orthorhombic EuReC<sub>4</sub> (space group Pbam)
functional: PBE+U
volume: 11 Å³ per atom

A15 V<sub>3</sub>Al
functional: rVV10
density of states within about 0.2 eV of the Fermi level: 1.958 states/eV per atom

fcc Ir (space group Fm-3m)
functional: LDA
bulk modulus: 406 GPa
observed: bulk modulus 364 GPa

rhombohedral GaSc<sub>3</sub>O<sub>6</sub> (space group R3), +2% biaxial strain in the (0001) plane
functional: r2SCAN+rVV10
theoretical smallest direct gap: 4.663 eV

cubic MgFeTi<sub>4</sub>O<sub>8</sub> (space group F-43m)
functional: MACE-MPA-0 (machine-learned potential)
remark: without LO-TO splitting
highest zone-center phonon: 596 cm⁻¹

Zr3NbC4 (space group R-3m), +1% biaxial strain in the (0001) plane
functional: PBE
strain normal to the (0001) plane: -0.573 %

TiTa3Co8 (space group P3m1), -1.5% uniaxial strain along [0001]
functional: LDA
mean transverse strain: 0.418 %

orthorhombic ScInN<sub>2</sub> (space group Amm2)
functional: PBEsol
volume: 12 Å³ per atom

monoclinic ZrTiSiGe (space group Pm), +0.8% uniaxial strain along [010]
functional: PBEsol
density of states within about 0.4 eV of the Fermi level: 0.407 states/eV per atom
energy relative to the unstrained cell: 0.555 meV/atom
uniaxial stress, positive in tension: 1.385 GPa

trigonal AgYSe<sub>2</sub> (space group P3m1)
functional: SevenNet-l3i5 (machine-learned potential)
shear modulus (Hill average): 9.14 GPa
Young's modulus (Hill average): 25.49 GPa
elastic constant C11: 50.69 GPa
elastic constant C12: 39.93 GPa
elastic constant C13: 32.54 GPa
elastic constant C33: 51.00 GPa

cubic Li<sub>2</sub>S (space group Fm-3m), on the lattice of Li2Se
functional: HSE06@PBE
theoretical band gap: 4.4 eV

trigonal HfTiTe<sub>4</sub> (space group P-3m1), -0.5% uniaxial strain along [11-20]
functional: PBE+D3(BJ)
density of states within about 0.2 eV of the Fermi level: 0.394 states/eV per atom
energy relative to the unstrained cell: 0.164 meV/atom
uniaxial stress, positive in tension: -0.378 GPa

Pt (space group Fm-3m)
functional: r2SCAN
elastic constant C44: 60.44 GPa
observed: C44 76.5 GPa (fcc)

trigonal HgCd<sub>3</sub>S<sub>4</sub> (space group P3m1)
functional: LDA
theoretical smallest direct gap: 0.283 eV

rhombohedral KNbO<sub>3</sub>, +1.6% biaxial strain in the (0001) plane
functional: LDA
remark: without LO-TO splitting
highest zone-center phonon: 532 cm⁻¹
observed: unstrained KNbO3 (R3m): highest zone-centre phonon 600 cm⁻¹ (A1(TO) frequency)

monoclinic Pb<sub>5</sub>S<sub>4</sub>Se (space group C2/m), +1.5% biaxial strain in the (001) plane
functional: PBE
energy relative to the unstrained cell: 3.557 meV/atom
mean in-plane stress, positive in tension: 1.430 GPa

LaYAl2O6 (space group I-42m), +3% biaxial strain in the (001) plane
functional: SevenNet-0 (machine-learned potential)
volume: 11 Å³ per atom

tetragonal AgIn<sub>2</sub>Bi<sub>2</sub> (space group I4mm), on the lattice of CuIn2Bi2
functional: LDA
density of states within about 0.2 eV of the Fermi level: 0.491 states/eV per atom

hexagonal WMoCo<sub>3</sub>Ru<sub>3</sub> (space group P-6m2), at 10 GPa
functional: LAK
density of states within about 0.2 eV of the Fermi level: 0.589 states/eV per atom

rhombohedral Hg<sub>6</sub>Sb<sub>3</sub>As (space group R-3m), on the lattice of Cd6Sb3As
functional: HSEsol
theoretical band gap: 0.0 eV

TiVSi2 (space group Pmm2)
functional: LDA
density of states within about 0.2 eV of the Fermi level: 0.566 states/eV per atom
mean Fermi velocity: 4.550 10⁵ m/s

hexagonal Ga<sub>2</sub>SeS (space group P6<sub>3</sub>mc)
functional: PBEsol+D3
formation energy: -0.7 eV per atom

hexagonal TaVN<sub>2</sub> (space group P-6m2), +2% biaxial strain in the (0001) plane
functional: r2SCAN
volume: 10 Å³ per atom

Ca<sub>2</sub>FeO<sub>3</sub>Cl, 2D sheet, +1% biaxial strain in its plane
functional: PW91
density of states within about 0.2 eV of the Fermi level: 0.258 states/eV per atom
spin polarisation near the Fermi level: -66.92 %
largest spin moment on one atom: 3.613 μB

trigonal YScGaN<sub>3</sub> (space group P3m1)
functional: SevenNet-l3i5 (machine-learned potential)
shear modulus (Hill average): 74.61 GPa
Young's modulus (Hill average): 197.5 GPa
elastic constant C11: 305.5 GPa
elastic constant C12: 145.4 GPa
elastic constant C13: 108.9 GPa
elastic constant C33: 342.1 GPa

hcp Co (space group P63/mmc), at 10 GPa
functional: PBEsol
volume: 10 Å³ per atom
observed: Co (P63/mmc) at ambient pressure: volume 11.07 Å³/atom (diffraction)

cubic Nb<sub>6</sub>Fe<sub>8</sub>Ni<sub>8</sub>Si<sub>7</sub> (space group Fm-3m)
functional: PBE
formation energy: -0.5 eV per atom

monoclinic TaNbO<sub>5</sub> (space group Pm)
functional: rev-vdW-DF2
theoretical smallest direct gap: 2.499 eV

monoclinic SnGe<sub>8</sub>Si (space group Cm), -1.5% biaxial strain in the (001) plane
functional: PBE
theoretical band gap: 0.0 eV

Hf4ZrCN4 (space group R3m), -2% biaxial strain in the (0001) plane
functional: PET-MAD-S 1.6 (machine-learned potential)
energy relative to the unstrained cell: 11.97 meV/atom
mean in-plane stress, positive in tension: -8.222 GPa

corundum-type In<sub>2</sub>O<sub>3</sub>, +2.25% uniaxial strain along [11-20]
functional: PBE0@PBE
theoretical smallest direct gap: 3.276 eV
observed: unstrained In2O3 (cubic bixbyite, Ia-3): band gap 2.7 eV (single crystal, photoemission)

monoclinic Y<sub>2</sub>ScAlN<sub>4</sub> (space group P2/m)
functional: r2SCAN
volume: 12 Å³ per atom